At the r2SCAN level, D022 Ni3Mo shows a ΘD (elastic) of 478.8 K. In the lab, unstrained AlCo2Cr (Fm-3m) shows a saturation moment per atom of 0.388 μB (ground state). At the LDA level, full-Heusler AlCo2Cr (biaxially strained by -1% in the (001) plane) shows a total magnetic moment per atom of 0.75 μ_B/atom. According to PBEsol, Sn4PbSeTe4 [I4mm, no. 107] (biaxially strained by +3% in the (100) plane) has a cell volume per atom of 31.9 Å³/atom. At the MS-PBEl level, Mo3Ti3Ge2Si [P-62m, no. 189] shows a ΔHf of -0.54 eV per atom. According to TASK, SnHg2MgTe4 (tin mercury magnesium telluride) [I-4, no. 82] has a hole effective mass (harmonic mean over directions) of 0.865 mₑ. According to WC, Rb2AuF (rubidium gold fluoride) [R-3m, no. 166] has a ΔHf of -1.32 eV per atom. At the r2SCAN level, In4SnS3 [I4/mmm] shows an electronic DOS in a window of about ±0.2 eV centered on the Fermi energy of 0.251 states/eV per atom. According to PBEsol, MgY3N [Pm-3m] has a ΔHf of -0.80 eV per atom. At the HSE06 level, AuIn4Sb2As3 [Imm2, no. 44] shows a cell volume per atom of 30.0 Å³/atom. At the r²SCAN+D3(BJ) level, AgHS [Aem2] shows a lowest Γ-point phonon frequency excluding acoustic modes (imaginary reported as negative) of 48.61 cm⁻¹. Measurements on Li2PtO3 (C2/m) at ambient pressure find a band gap of 2.3 eV (UV-visible reflectance). At the HSEsol level, Li2PtO3 (lithium platinate) [C2/m, no. 12] (at a pressure of 5 GPa) shows a calculated bandgap of 3.77 eV. At the r2SCAN level, ordered Hg0.2Zn0.8Te [R3m, no. 160] (at a pressure of 2 GPa) (remark: without LO-TO splitting) shows a maximum zone-center phonon frequency (no LO-TO splitting) of 204 cm⁻¹.